Zr2V3Al in R-3m by DFT (r2SCAN) => density of states within about 0.2 eV of the Fermi level 1.666 states/eV per atom, Drude plasma energy (in the basal plane) 3.939 eV, resistivity times mean free path, ρλ (mean over directions) 8.341 10⁻¹⁶ Ω m², resistivity times mean free path, ρλ (in the basal plane) 8.000 10⁻¹⁶ Ω m²
CsCuC2 in P4/mmm by hybrid DFT (HSE06) (remark: without LO-TO splitting) => highest zone-center phonon frequency 2030 cm-1; vs measured: CsCuC2 (P42/mmc): highest zone-centre phonon = 1945 cm⁻¹ (powder, Raman)
BSeF in R3m by r²SCAN+rVV10 => volume 16 Å³/atom
PdNi2Ga in P4/mmm, under biaxial strain of -0.8% in the (110) plane by AM05 => density of states within about 0.2 eV of the Fermi level 0.960 states/eV per atom, mean Fermi velocity 2.518 10⁵ m/s, spin polarisation near the Fermi level -35.78 %, largest spin moment on one atom 0.310 μB, energy relative to the unstrained cell 1.851 meV/atom, mean in-plane stress, positive in tension -2.741 GPa
Ba2ZrNbO6 in Fm-3m, 6 GPa by DFT (r2SCAN) => lattice constant a 8.214 Å, density 6.649 g/cm³, mean distance to the nearest neighbour 2.201 Å, shortest distance from Zr to its first shell of neighbours 2.092 Å, longest distance from Zr to its first shell of neighbours 2.092 Å, change in volume -3.174 %
CaZr2SeO8 in Cmmm by HSE06+BSE => binding energy of the lowest direct exciton 0.720 eV, refractive index at 589 nm with excitons 2.105
NbSn2PtTe8 in P2/m by HSE06+D3(BJ) => density of states within about 0.4 eV of the Fermi level 0.413 states/eV per atom
CaMn2P2 in P-3m1, uniaxial strain ε = -1.5% along [0001] by DFT (PBEsol) => volume 16 Å³/atom
In4GaP5 in I-4, -4.5% uniaxial strain along [100] by DFT (PBEsol) => energy relative to the unstrained cell 10.68 meV/atom, uniaxial stress, positive in tension -2.969 GPa
IrPdCuAl in F-43m, uniaxial strain ε = +1% along [110] by WC => calculated band gap 0.0 eV
BaIrNiCu in R3m by PET-OMat-S (machine-learned potential) => formation energy -0.1 eV/atom
La2HfZrO7 in Cm, 10 GPa by HSE06+BSE => refractive index at 589 nm with excitons 2.288